Computed values

| Crystal | Space group | System | Theory | Result | expt. |
|---|---|---|---|---|---|
| Al2 In1 P3 | P3m1 | - | PBE | calculated bandgap energy 1.35 eV | - |
| indium(III) nitride | - | - | B3LYP | calculated Eg (direct) 1.002 eV | band gap = 0.7 eV (300 K, direct) |
| LaCrO3 | Pnma | spins alternating (010) planes | HSE06 | calculated Eg (direct) 3.785 eV; maximum local spin moment 2.429 Bohr magnetons | LaCrO3 (Pnma): ordered moment = 2.49 μB (powder, for Cr, neutron diffraction); LaCrO3 (orthorhombic, Pnma): optical gap = 3.4 eV (optical measurement) |
| Pt2SSe | P-6m2 | - | PBE | minimum optical phonon frequency ω_min at the Γ point (imaginary modes negative) 39.46 cm-1 | - |